Calculated properties

In the lab, MnNi (Pm-3m) shows a volume of 13.23 Å³/atom (diffraction). Within r²SCAN, B2 MnNi is found to have a volume of 12.4 Å³ per atom.